DFT results

Within GLLB-SC, C₂H₃AgClN (P2₁/m, No. 11) (under an applied pressure of 3 GPa) is found to have a calculated E_g of 5.21 eV.

Within SevenNet-0 (machine-learned potential), Ac₂H₄S (R3̄m, No. 166) is found to have an elastic stiffness c44 of 16.91 GPa, a ν_H of 0.386, a polycrystalline longitudinal elastic wave velocity v_l of 3.745 km/s, a transverse elastic wave velocity in the polycrystal of 1.614 km/s and a Θ_D (elastic) of 211.6 K.

ordered LiInTe₁.₅S₀.₅ (C2, No. 5) was studied in DFT-HSE06, where its calculated E_g equals 2.26 eV.

ordered Si₀.₅Ge₀.₅S₂ (I4̄, No. 82) (-3% (100) biaxial strain) was studied in DFT-HSE06, where its conduction-band effective mass equals 0.91 m_e.

HfTe₆TiZr (Cm, No. 8) (+2% uniaxial deformation along [010], cell otherwise fixed) was studied in r2SCAN+D3(BJ), where its nearest-neighbor distance averaged over all atoms equals 2.831 angstrom, its distance from zirconium to the closest atom in its first coordination shell equals 2.868 angstrom and its longest Zr bond length in the first coordination shell equals 2.908 angstrom.

wolframite-type gallium tantalate (P2/c, No. 13) (under biaxial strain of +2% in the (010) plane, other dimensions fixed) was studied in DFT-PBEsol, where its conduction-band effective mass equals 0.92 m_e.

Within PBEsol+D3(BJ), ordered Cd₀.₂₅Hg₀.₂₅Zn₀.₅S (Aem2, No. 39) is found to have a conduction-band effective mass of 0.10 m_e.

Within DFT-r2SCAN, Ni2PdCuIn2 (P3m1) is found to have an electronic DOS in a window of about ±0.2 eV centered on the Fermi energy of 0.505 states/eV per atom.

S₂Sb₂Se (R3̄m, No. 166) was studied in r2SCAN+D3(BJ), where its elastic stiffness c33 equals 38.33 GPa, its elastic stiffness c44 equals 19.23 GPa and its ν_H equals 0.246.

alpha-PbO2-type stannic oxide (Pbcn, No. 60) (-1.2% uniaxial deformation along [001]) was studied in DFT-HSE06, where its length of lattice vector a equals 4.757 angstrom, its b equals 5.750 angstrom, its unit cell dimension c equals 5.169 angstrom, its ρ equals 7.081 g cm⁻³, its nearest-neighbor distance averaged over all atoms equals 2.029 angstrom and its distance from tin to the closest atom in its first coordination shell equals 2.029 angstrom. When SnO2 (Pbcn) is measured, a = 4.714, b = 5.727, c = 5.214 Å (powder, X-ray diffraction, on the paper's own axes). When unstrained SnO2 (tetragonal, P42/mnm) is measured, the density is 7 g/cm³.

Within DFT-HSE06, Al₅As₃NP (Imm2, No. 44) is found to have a mean atomic volume of 19.1 Å³ per atom.

cobalt metastannate (R3̄, No. 148) (-3% uniaxial deformation along [0001]) was studied in PBEsol+DMFT, where its calculated E_g equals 2.15 eV.

Cu2HgGeSe2Te2 (Fmm2) was studied in DFT-r2SCAN, where its electronic DOS in a window of about ±0.4 eV centered on the Fermi energy equals 0.145 states/eV per atom.

ordered InAs₀.₈₇₅Sb₀.₁₂₅ (P4̄m2, No. 115) (+1.2% (001) biaxial strain) was studied in SevenNet-0 (machine-learned potential), where its mean atomic volume equals 30.8 Å³ per atom.

F₃InK (R3̄, No. 148) was studied in SevenNet-l3i5 (machine-learned potential), where its mean atomic volume equals 19.5 Å³ per atom.

AsO₁₆P₃Sc₂V₂ (Cm, No. 8) (AFM stacking of FM (001) layers) was studied in DFT-r2SCAN, where its ρ equals 3.716 g cm⁻³ and its nearest-neighbor distance averaged over all atoms equals 1.640 angstrom.